Computed values

Silicon at the arsenic position (site 1 of 2) in orthorhombic Ga4As3Bi (Pmm2) (doped with 16.7% silicon) was studied in PBEsol (remark: doubtful), where its average nearest-neighbor distance at the 4-coordinate dopant site equals 2.393 Å.
Within PBE, the (110) surface of Heusler Co2MnGa (Fm-3m) (8.1 Å film) is found to have a surface energy of 2.09 J/m2.
hexagonal SnGe3 (P6_3mc) was studied in PBEsol, where its DOS within ~0.4 eV of EF equals 0.103 states/eV per atom.
A sheet of SnBiSbTe4 (P21/m) (2 layers) was studied in HSE06@PBE, where its EA equals 4.19 eV.
The (001) facet of orthorhombic HfTa2C3 (Immm) (14.4 Å slab) was studied in r²SCAN+rVV10, where its DOS within ~0.2 eV of EF equals 0.274 states/eV per atom.
Within PBE0@PBE, the (11-20) facet of hexagonal NaSnP (P6_3mc) (5.9 Å slab) is found to have a calculated bandgap of 2.13 eV. As measured, bulk NaSnP (P63mc) has a band gap of 0.95 eV (powder, diffuse reflectance).
trigonal TiMo3Al2C2 (P3m1) was studied in PBEsol, where its DOS within ~0.4 eV of EF equals 0.448 states/eV per atom.
rhombohedral CoNiAl2O6 (R3) was studied in PBEsol, where its average volume per atom equals 8.6 Å³/atom.